{"formula": "K4HgCdTe2", "sg": "R-3m, no. 166", "xc": "G0W0 with spin-orbit coupling", "calculated band-gap energy [eV]": 2.5}
{"formula": "Ba3MnO5", "sg": "I4/mcm", "xc": "r2SCAN", "ΔHf [eV per atom]": -2.7}
{"formula": "Ni6GeP2", "sg": "P-62c, no. 190", "xc": "r2SCAN", "magnetic moment per atom [Bohr magnetons per atom]": 0.0}
{"formula": "Cd4Be3Si3O12Se", "sg": "P-43n, no. 218", "xc": "r2SCAN", "mean atomic volume [Å^3/atom]": 13}
{"formula": "BaRh2Se4", "sg": "Pmmn", "xc": "r2SCAN+rVV10", "mean atomic volume [Å^3/atom]": 25}
{"formula": "YNi4As2", "sg": "P42/mnm", "xc": "r2SCAN", "modulus of rigidity [GPa]": 70, "Young's modulus E [GPa]": 182}
{"formula": "FeB-type HfSi", "sg": "Pnma", "case": "(211) surface", "xc": "r2SCAN", "vacuum work function [eV]": 3.8}
{"formula": "MgHf12PbGe4C6", "sg": "P-6", "xc": "r2SCAN", "calculated band-gap energy [eV]": 0.0}
{"formula": "hexagonal InGaO3", "sg": "P63/mmc, no. 194", "xc": "QSGW with the vertex", "vertex-corrected QSGW band gap [eV]": 4.67, "Eg^dir (QSGW + vertex) [eV]": 4.95, "measured": "InGaO3 (β-Ga2O3 type, C2/m): band gap = 3.3 eV (approximate)"}
{"formula": "GeSbO3(AsO4)", "sg": "P21, no. 4", "case": "(0 0 1)-oriented surface", "xc": "band alignment in G0W0 (on r2SCAN's bands)", "IP (G0W0) [eV]": 11.83, "EA (G0W0, most stable surface) [eV]": 6.61}
{"formula": "CaAg2SiS4", "sg": "I222, no. 23", "xc": "HSE06 with spin-orbit coupling", "Eg,dir − Eg (HSE06+SOC) [eV]": 0.55, "Eg(HSE06) − Eg(HSE06+SOC) [eV]": 0.01}
{"formula": "NaCu3S2", "sg": "Fd-3m, no. 227", "xc": "r2SCAN+rVV10", "mass per unit volume [g cm⁻³]": 4.57, "energy relative to the most stable decomposition products [meV atom⁻¹]": 58, "atomization energy per atom [eV per atom]": 3.76}
{"formula": "BeIn2S4", "sg": "I-4", "case": "Cd on In's site", "xc": "the study of a defect (r2SCAN+rVV10, along one configuration coordinate)", "room-temperature linewidth of the acceptor emission band [eV]": 0.38, "Huang-Rhys factor of the defect": 13.8}
{"formula": "Al2Te3", "sg": "Cc, no. 9", "case": "carriers: holes", "xc": "HSE06", "HSE06 hole effective mass along the lightest direction [m0]": 0.26, "largest principal hole effective mass (HSE06) [m0]": 2.16, "assured m*_DOS,h (HSE06) [m0]": 0.65, "hole Fermi surface complexity factor (HSE06)": 1.3, "assured valence-band Fermi surface complexity factor Nv*K* from HSE06": 1.3, "smallest HSE06 direct gap between the top two valence bands near the band edge [eV]": 0.18}
{"formula": "Zn5OS4", "sg": "Cmc21, no. 36", "xc": "r2SCAN", "mass per unit volume [g cm⁻³]": 4.33, "energy relative to the most stable decomposition products [meV atom⁻¹]": 44, "atomization energy per atom [eV per atom]": 3.27}
{"formula": "Ru2IrPt2Au2 (0 0 1)", "sg": "I4/mmm, no. 139", "xc": "r2SCAN", "fluorine adsorption energy calculated with the r²SCAN functional [eV]": 1.02}
{"formula": "K2ZnTe2", "sg": "Ibam, no. 72", "xc": "r2SCAN+rVV10", "mean atomic volume [Å^3/atom]": 35}
{"formula": "Zn2NiO4", "sg": "P4122, no. 91", "xc": "r2SCAN+U", "mass per unit volume [g cm⁻³]": 6.01, "energy relative to the most stable decomposition products [meV atom⁻¹]": 35}
{"formula": "FeCo4", "sg": "I4/m, no. 87", "xc": "r2SCAN", "modulus of rigidity [GPa]": 110, "Young's modulus E [GPa]": 279}
{"formula": "Sc6NbTe7Br7", "sg": "C2, no. 5", "xc": "r2SCAN+D4", "mass per unit volume [g cm⁻³]": 4.57, "energy relative to the most stable decomposition products [meV atom⁻¹]": 121}
{"formula": "K3Ba(CN2)(OCN)3 (1 0 0)", "sg": "P1, no. 1", "xc": "r2SCAN", "surface formation energy [J m⁻²]": 0.3}
{"formula": "Y2AlSi2", "sg": "Immm, no. 71", "xc": "r2SCAN", "modulus of rigidity [GPa]": 63, "Young's modulus E [GPa]": 154}
{"formula": "Bi2Te3", "sg": "P-31c, no. 163", "xc": "r2SCAN+D4", "mean atomic volume [Å^3/atom]": 37, "measured": "Bi2Te3 (R-3m): volume = 33.87 Å³/atom (diffraction)"}
{"formula": "La23RuO26(O2)11", "sg": "Pm, no. 6", "xc": "r2SCAN", "ΔHf [eV per atom]": -3.0}
{"formula": "CsBaBi2Nb3O12", "sg": "Cm, no. 8", "xc": "r2SCAN", "mass per unit volume [g cm⁻³]": 6.64, "energy relative to the most stable decomposition products [meV atom⁻¹]": 27, "atomization energy per atom [eV per atom]": 5.71}
{"formula": "Zr4Ni3Ge (0 0 1)", "sg": "Pmm2, no. 25", "case": "treated as non-magnetic", "xc": "PBEsol", "surface formation energy [J m⁻²]": 1.7}
{"formula": "Mg6TiO8", "sg": "C2", "case": "(101) surface", "xc": "r2SCAN", "surface formation energy [J m⁻²]": 1.9}
{"formula": "Mg2CrWO6", "sg": "P1, no. 1", "xc": "r2SCAN+U", "mass per unit volume [g cm⁻³]": 6.10, "energy relative to the most stable decomposition products [meV atom⁻¹]": 82}
{"formula": "Li2C5O5·2H2O", "sg": "C2/c", "xc": "r2SCAN+rVV10", "mass per unit volume [g cm⁻³]": 1.83, "energy relative to the most stable decomposition products [meV atom⁻¹]": 177, "atomization energy per atom [eV per atom]": 5.05}
{"formula": "CaLuAlO4", "sg": "Pnma, no. 62", "xc": "r2SCAN+U ΔSCF, scaled to measurement", "estimated energy of the first Ce³⁺ 4f–5d absorption band [eV]": 3.27}
{"formula": "Y2Mo4O15", "sg": "P21/c, no. 14", "xc": "r2SCAN", "calculated band-gap energy [eV]": 3.8, "measured": "band gap = 3.5 eV (monoclinic, powder, UV-vis diffuse reflectance)"}
{"formula": "Sr4NiFeGe2O12 (1 1 1)", "sg": "P4/mmm, no. 123", "xc": "r2SCAN", "surface formation energy [J m⁻²]": 1.1}